Computed values

Formula; Symmetry; System; Method; Work function [eV]; experimental value
La3Bi2Te; P-3m1; (11-20) surface, 6.9 Å film; HSE06; 3.19; -
SrPd2Sb2; P4/nmm; (100) surface, 13.9 Å film; r²SCAN; 4.08; -
Sc2ZrNiAu2Al3; -; (010) film, about 12 Å thick ({10-10} on the underlying hexagonal axes), with Ag for the outermost Au; HSE12s; 3.75; -
(11-20)-oriented 1T-PdSe₂ surface; -; 7.5 Å film; GGA-PBEsol; 4.81; PdSe2 (puckered pentagonal layered, Pbca): work function 4.88 eV (film, 20 layers, Kelvin probe force microscopy)
(110)-oriented tetragonal BiScSe surface; No. 129; 8.1 Å film; GGA-PBEsol; 3.76; -
(100)-oriented orthorhombic Cu₅Pd surface; No. 65; 5.5 Å film; GGA-PBEsol; 4.85; -
(11-20)-oriented trigonal Cu₂Ni₃Co surface; No. 156; 6.2 Å film; GGA-PBEsol; 4.61; -
Sc2Ir6B; Fm-3m; (111) surface, 18.4 Å film; r2SCAN+SOC; 5.16; -